Computed values

Cs (Im-3m) by rVV10 → a-axis length 5.853 Å; vs lab value: a = 6.13 Å (bcc)
rutile-type OsO$_{2}$ by B3LYP → ΔE$_{f}$ -1.08 eV/atom; vs lab value: formation enthalpy -295.8 kJ/mol (298.15 K, solid-electrolyte emf with DSC heat capacity)